- ZnIn2Te4 (I-4), on the r2SCAN+rVV10 structure: mTASK calculated smallest direct band-gap energy Eg,dir 2.21 eV; vs observed: smallest direct gap 1.87 eV (reflectivity)
- Ba₃GeS₅ (Pnma, No. 62), using the r2SCAN-rVV10 relaxed structure: G0W0@PBE calculated smallest direct band-gap energy Eg,dir 3.67 eV; vs observed: band gap 3.0 eV (orthorhombic, single crystal)
- rock-salt AgBr (Fm-3m), on the r2SCAN structure: HSE calculated smallest direct band-gap energy Eg,dir 3.77 eV; vs observed: AgBr (phase not stated): smallest direct gap 4.44 eV (4.2 K, exciton peak plus binding energy, optical absorption)
- cadmium telluromolybdate (CdMoTeO₆) (P-42₁m, No. 113): vdW-DF3-opt2 calculated smallest direct band-gap energy Eg,dir 3.15 eV; vs observed: band gap 3.59 eV (tetragonal)
- lithium orthoborate (Li₃BO₃) (P2₁/c, No. 14): r2SCAN+D3 calculated smallest direct band-gap energy Eg,dir 6.28 eV
- K₃CdB₅O₁₀ (P2₁/c, No. 14): HSEsol (remark: it relaxed far from the starting structure) calculated smallest direct band-gap energy Eg,dir 5.59 eV
- rhombohedral cesium germanium trichloride (R3m, No. 160): r2SCAN+rVV10 calculated smallest direct band-gap energy Eg,dir 1.99 eV
- nickel thiophosphate (NiPS₃) (C2/m, No. 12): r2SCANh calculated smallest direct band-gap energy Eg,dir 2.85 eV; vs observed: band gap 1.8 eV (monoclinic layered, single crystal, spectroscopic ellipsometry)
- GdFeO3-type barium zirconium sulfide, using the r2SCAN-rVV10 relaxed structure: G0W0@PBE calculated smallest direct band-gap energy Eg,dir 1.97 eV; vs observed: band gap 1.88 eV (powder, diffuse reflectance)
- ferberite (FeWO4) (P2/c): B3LYP calculated smallest direct band-gap energy Eg,dir 2.77 eV
- NaInTe₂ (I4/mcm, No. 140), using the r2SCAN-rVV10 relaxed structure: r2SCAN0 calculated smallest direct band-gap energy Eg,dir 2.39 eV
- iridium triarsenide (IrAs₃) (Im-3, No. 204): PBE0 calculated smallest direct band-gap energy Eg,dir 1.41 eV
- H3PO4 (P21/c): HSE06+D3 calculated smallest direct band-gap energy Eg,dir 8.00 eV
- Rb₂CuVS₄ (Fddd, No. 70): LAK calculated smallest direct band-gap energy Eg,dir 1.76 eV
- defect chalcopyrite cadmium indium telluride (I-4, No. 82), using the r2SCAN-rVV10 relaxed structure: DD-r2SCANH with spin-orbit coupling calculated smallest direct band-gap energy Eg,dir 1.61 eV; vs observed: smallest direct gap 1.25 eV (293 K, unpolarized, optical absorption)
- palladium thiophosphate (Pd₃P₂S₈) (P-3m1, No. 164): MS2 calculated smallest direct band-gap energy Eg,dir 1.98 eV
- Tl₂TeI₆ (P2₁/c, No. 14): PBE0 calculated smallest direct band-gap energy Eg,dir 3.12 eV; vs observed: optical gap 1.47 eV (optical)
- InSb2S4Cl (C2/m): AM05 calculated smallest direct band-gap energy Eg,dir 1.60 eV; vs observed: band gap 1.8 eV (UV-vis diffuse reflectance)
- Ba₂GaSe₄ (P2₁/c, No. 14): PBE0 calculated smallest direct band-gap energy Eg,dir 2.73 eV; vs observed: band gap 1.63 eV (UV/vis/NIR diffuse reflectance)
- iron pyrite (FeS₂), geometry optimized with r2SCAN: LAK calculated smallest direct band-gap energy Eg,dir 1.23 eV
- thenardite (Na2SO4) (Fddd): B3LYP calculated smallest direct band-gap energy Eg,dir 7.19 eV
- AgIO3 (Pca21), on the r2SCAN+rVV10 structure: r2SCAN0 calculated smallest direct band-gap energy Eg,dir 4.93 eV; vs observed: band gap 3.4 eV (approximate value)
- CaMn₂O₄ marokite: HSE calculated smallest direct band-gap energy Eg,dir 3.90 eV
- Pb₄Ga₄GeS₁₂ (P-42₁c, No. 114): MS2 calculated smallest direct band-gap energy Eg,dir 2.66 eV; vs observed: band gap 2.35 eV (optical spectrum)
- B3 aluminum antimonide, using the r2SCAN-rVV10 relaxed structure: G0W0@PBE calculated smallest direct band-gap energy Eg,dir 2.26 eV; vs observed: smallest direct gap 2.22 eV (300 K, optical)
- demicheleite-(Br) (bismuth sulfide bromide) (Pnma, No. 62), using the r2SCAN-rVV10 relaxed structure: G0W0@PBE calculated smallest direct band-gap energy Eg,dir 2.83 eV; vs observed: BiSBr (Pnma): smallest direct gap 2.03 eV (film, photothermal deflection spectroscopy)
- rocksalt strontium sulphide (Fm-3m, No. 225), using the r2SCAN-rVV10 relaxed structure: an optimally tuned hybrid with spin-orbit coupling calculated smallest direct band-gap energy Eg,dir 4.85 eV; vs observed: smallest direct gap 4.83 eV (NaCl structure, 2 K, at X)
- Er2CdS4 (Fd-3m): HSE (remark: 4f levels left out) calculated smallest direct band-gap energy Eg,dir 2.11 eV; vs observed: optical gap 1.8 eV (spinel, approximate, optical absorption)
- fluorite cadmium(II) fluoride: AM05 calculated smallest direct band-gap energy Eg,dir 3.51 eV; vs observed: smallest direct gap 8.4 eV
- cubic urania, structure optimized with r2SCAN+U: r2SCANh calculated smallest direct band-gap energy Eg,dir 1.80 eV; vs observed: band gap 1.87 eV (approximate value)
- defect chalcopyrite mercury gallium selenide, using the r2SCAN-rVV10 relaxed structure: PBE0 calculated smallest direct band-gap energy Eg,dir 2.50 eV; vs observed: smallest direct gap 1.95 eV (thiogallate, 300 K, optical)
- Heusler Ru₂VSi: B3LYP calculated smallest direct band-gap energy Eg,dir 1.42 eV